Simulation summary

crystal	space group	system	functional	remark	result	experiment
Ta3W3B4	#8	nitrogen atom occupying a boron lattice site (N_B) (site 1 of 3), 1 of 12 replaced	r²SCAN+rVV10	-	density of states within about 0.4 eV of the Fermi level 0.320 states/eV per atom	-
Zn2In2S5	#160	-	rev-vdW-DF2	-	volume 22.2 Å³/atom	volume = 22.00 Å³/atom (diffraction)
Ca2CuFeO3S	-	(100) film, about 8 Å thick, with Al for the outermost Fe	r²SCAN	-	calculated band gap 0.24 eV	-
uranium borocarbide (UBC)	#63	-	r²SCAN+SOC	doubtful: it includes the strain energy of another functional's geometry	formation energy -0.60 eV/atom	-
(10-11) Ti2Pd2Sn surface	#166	7.4 Å thin film	MS0	doubtful: it includes the strain energy of another functional's geometry	surface energy 1.80 J/m2	-
CuAgCdSiS2Te2	#5	-	HSE06	-	volume 25.2 Å³/atom	-
Zr4NbN5	#166	neutral hydrogen interstitial (H_i), supercell size: 30 atoms	HSE06	-	density of states within about 0.4 eV of the Fermi level 0.266 states/eV per atom	-
Ge2Si5C	P3m1	-	WC	-	density of states within about 0.4 eV of the Fermi level 0.099 states/eV per atom	-
(11-20) Ti4CuGaN2 surface	#187	4.4 Å thin film	HSE06	-	density of states within about 0.2 eV of the Fermi level 0.537 states/eV per atom	-
PdSe6I2	#2	-	r²SCAN+D3(BJ)-ATM	-	mean electron effective mass 0.62 m_e	-
(010) Ga2Al2PSb3 surface	#8	6.3 Å thin film	HSE06	-	mean distance to the nearest neighbour 2.506 Å; distance between the film's outermost nuclei 4.910 Å; shortest distance between two atoms 2.333 Å	-
In3Ga3P2As4	P3m1	Hg substituting for In (next to 4 P), 1 in 9	r²SCAN+D3(BJ)	doubtful: it includes the strain energy of another functional's geometry	substitution energy 1.61 eV	-
MgIn2	#15	-	r²SCAN	-	volume 23.8 Å³/atom	-
Hg3Zn2SeTe4	#44	-	HISS	-	calculated band gap 0.86 eV	-
HfSnO4	#113	gallium atom occupying a tin lattice site (Ga_Sn), 1 of 4 replaced	r²SCAN	doubtful	net spin moment of the cell 0.926 μB	-
(100) Zn3S2Te surface	#44	9.9 Å thin film	LDA	doubtful: it includes the strain energy of another functional's geometry	surface energy 0.47 J/m2	-
NaPS3	#11	arsenic atom occupying a sulfur lattice site (As_S) (site 3 of 5), 1 of 24 replaced	r²SCAN+D3(BJ)	-	net spin moment of the cell 1 μB; largest spin moment on one atom 0.331 μB	-
TiSi3O8	#143	neutral oxygen vacancy (V_O) (site 1 of 4), supercell size: 36 atoms	DD-RSH-CAM	-	calculated widest gap near the Fermi level 8.660 eV; calculated gap between filled and empty levels 8.660 eV	-
VCoGe	F-43m	neutral V-on-Co antisite, 24-atom cell, from the pure elements	HSE06	doubtful: it includes the strain energy of another functional's geometry	formation energy 2.77 eV	-
CsTiO6I	#149	-	PBEsol	doubtful	hole mass (harmonic mean over directions) 1.821 m_e	-
zinc-blende BeS	F-43m	Si substituting for S, 1 in 27	HISS	-	calculated widest gap near the Fermi level 1.560 eV; calculated gap between filled and empty levels 0.000 eV; net spin moment of the cell 2 μB; largest spin moment on one atom 0.542 μB	undoped BeS (F-43m): band gap = 5.5 eV
luzonite Cu3AsS4	-	phosphorus atom occupying an arsenic lattice site (P_As), 1 of 4 replaced	r²SCAN	-	substitution energy -0.58 eV	-
(11-20) SrCu2Se2 surface	#164	10.3 Å thin film	r²SCAN	-	calculated band gap 1.17 eV	-
Rh2O3(II)-type Fe2O3	Pbcn	Si substituting for O (site 1 of 2), 1 in 24	HSE06	-	calculated widest gap near the Fermi level 0.438 eV; calculated gap between filled and empty levels 0.438 eV; net spin moment of the cell 70 μB; largest spin moment on one atom 4.095 μB	undoped Fe2O3 (phase not stated): band gap = 2.2 eV (bulk)
In6GaSn2	C2/m	(001) surface, 10.1 Å film	PBEsol	-	work function 3.84 eV	-
Cu3VS2Te2	#35	silver atom occupying a copper lattice site (Ag_Cu) (site 2 of 2), 1 of 12 replaced	r²SCAN	-	calculated widest gap near the Fermi level 0.681 eV; calculated gap between filled and empty levels 0.681 eV	-
Ti2VCN2	#139	-	PBEsol	without LO-TO splitting	highest zone-center phonon frequency 699 cm-1	-
(101) Cu2CoBr4 surface	#121	14.8 Å thin film	r²SCAN	-	surface energy 0.13 J/m2	-
CrPt6Ga	P4/mmm	Al substituting for Ga, 1 in 4	r²SCAN	-	lattice constant a 3.906 Å; lattice constant c 7.790 Å; mean distance from the doped site to its 12 nearest neighbours 2.748 Å; change in volume per atom -0.166 %	-
(100) Ba2CdAsBi surface	#36	9.4 Å thin film	r²SCAN	-	electron affinity 2.66 eV	-
(110) TaMn5Al4 surface	#123	8.4 Å thin film	r²SCAN	-	net magnetic moment 1.48 μB/atom	-
FrRuF6	#166	-	HISS	-	calculated band gap 4.99 eV	-